Simulation summary

Sc5In3N8 (P2/m), Ti substituting for Sc (site 3 of 4), 1 in 10
functional: HSE06
remark: doubtful: a hybrid seldom loses a moment, so this one has probably kept a false state from its start
calculated widest gap near the Fermi level: 1.993 eV
calculated gap between filled and empty levels: 0.000 eV
net spin moment of the cell: 0.000 μB
largest spin moment on one atom: 0.000 μB

theta-Al2O3, Ge_Al (4-fold site), 1 out of 24
functional: PBEsol
lattice constant a: 11.83 Å
lattice constant b: 2.920 Å
lattice constant c: 5.694 Å
mean distance from the doped site to its 4 nearest neighbours: 1.886 Å
change in volume per atom: 1.057 %

Cd5ZnS6 (R3), Cl_S (site 4 of 4), 1 out of 12
functional: r2SCAN
lattice constant a: 7.148 Å
lattice constant c: 20.38 Å
mean distance from the doped site to its 4 nearest neighbours: 2.746 Å
change in volume per atom: 2.805 %

AgCuAl3 (I4mm), V_Ag (q = 0), 45-atom host supercell
functional: HSE06
remark: doubtful
density of states within about 0.4 eV of the Fermi level: 0.292 states/eV per atom

WIr2Co (Ama2)
functional: MACE-MPA-0 (machine-learned potential)
volume: 13.8 Å³ per atom

Fe5Co3(100) surface (I4/mmm), t_film = 9.9 Å
functional: HSE06
calculated band gap: 0.00 eV

K2CuIrH6 (P-3m1)
functional: r2SCAN
calculated band gap: 2.03 eV

Na2AgI2Cl (Immm)
functional: N12
bulk modulus: 21 GPa

BaCu2Se2(11-20) surface (P-3m1), t_film = 4.2 Å
functional: PBEsol
surface energy: 0.30 J/m²

Mn8In (I4/mmm)
functional: MACE-MPA-0 (machine-learned potential)
bulk modulus: 144 GPa

β-BiNbO4, Fe_Bi (7-fold site), 1 out of 4
functional: HSE06
lattice constant a: 5.427 Å
lattice constant b: 7.631 Å
lattice constant c: 8.064 Å
mean distance from the doped site to its 7 nearest neighbours: 2.334 Å
change in volume per atom: -1.820 %

Cd2HgSeTe2 (Cm), neutral Te vacancy (next to 2 Cd and 2 Hg), 36-atom cell, from the pure elements
functional: PBEsol+D3
remark: doubtful: it includes the strain energy of another functional's geometry
formation energy: 2.49 eV

Rh3Pt (P63/mmc)
functional: PBEsol
density of states within about 0.4 eV of the Fermi level: 1.759 states/eV per atom

NbAuAl (P-6m2), (11-20) surface, 8.7 Å film
functional: r2SCAN
calculated band gap: 0.00 eV

Y6ZnTe3S2 (C2/m), I_Te (site 1 of 2), 1 out of 9
functional: r²SCAN+SOC
density of states within about 0.4 eV of the Fermi level: 0.403 states/eV per atom

Ni3InN (Pm-3m), P_N, 25% P substitution
functional: PBEsol+DMFT
largest lasting moment of a d shell in the paramagnet: 0.079 μB
largest instantaneous moment of a d shell: 1.028 μB

ordered GaAs0.125P0.375Sb0.5 (C2/m)
functional: PBEsol
volume: 20.0 Å³ per atom

Hf5C3Sn2 (C2/m), Si_C (site 2 of 2), 1 out of 9
functional: r2SCAN
lattice constant a: 5.846 Å
lattice constant b: 3.375 Å
lattice constant c: 17.21 Å
mean distance from the doped site to its 6 nearest neighbours: 2.495 Å
change in volume per atom: 3.127 %

Cs2Rh2NiS4 (Fmmm)
functional: MACE-MPA-0 (machine-learned potential)
remark: doubtful: it relaxed to a cell whose proportions differ from the given one's by over 8%; without LO-TO splitting
highest zone-center phonon: 355 cm⁻¹

NaAgF6 (R-3), Mg_Na, 1 out of 4
functional: PET-OMat-S (machine-learned potential)
substitution energy: -3.63 eV

Hg3Zn2Se5 (Cm), Ag substituting for Hg (site 2 of 3), 1 in 9
functional: HSE06
remark: doubtful
net spin moment of the cell: 0.000 μB
largest spin moment on one atom: 0.000 μB

ordered ScTa0.5Nb0.5O4 (P2)
functional: MACE-MPA-0 (machine-learned potential)
energy of mixing from ScTaO4 and ScNbO4 in the Pnc2 structure: 0.028 meV/atom

Ti3In, (001) film, about 10 Å thick ({10-10} on the underlying hexagonal axes), with Tl for the outermost In
functional: LDA
work function: 4.22 eV

USi3 (Pm-3m), Sr_U, 1 out of 8
functional: PBEsol
density of states within about 0.4 eV of the Fermi level: 0.837 states/eV per atom

CdHgZnSe3(010) surface (Cm), t_film = 8.4 Å
functional: LDA
electron affinity: 4.43 eV

Y8CuSe7 (I4/mmm), S substituting for Se (site 2 of 2), 1 in 14
functional: r2SCAN
lattice constant a: 8.149 Å
lattice constant c: 11.51 Å
mean distance from the doped site to its 6 nearest neighbours: 2.802 Å
change in volume per atom: -0.715 %

monazite-type CaSeO4, F_O (site 4 of 4), 1 out of 16
functional: SevenNet-0 (machine-learned potential)
substitution energy: -0.90 eV

Na2TiF6 (P-31m), S_F, 1 out of 18
functional: optB88-vdW
remark: doubtful
calculated widest gap near the Fermi level: 1.529 eV

Ag7Cu3 (R-3m), V_Cu (q = 0) (6-fold site), 40-atom host supercell
functional: r2SCAN
density of states within about 0.4 eV of the Fermi level: 0.269 states/eV per atom

LaAu2In (P63/mmc)
functional: MACE-MPA-0 (machine-learned potential)
volume: 24.4 Å³ per atom

h-BN (P63/mmc), sheet, 1 layer
functional: HSE06
calculated band gap: 5.62 eV
measured: BN (hexagonal, trilayer, P63/mmc): band gap 6.2 eV (few layers, doped, 3 layers, 4.7 K, scanning tunnelling spectroscopy)

La3GeS2(100) surface (Immm), t_film = 8.5 Å
functional: MS0
density of states within about 0.2 eV of the Fermi level: 0.538 states/eV per atom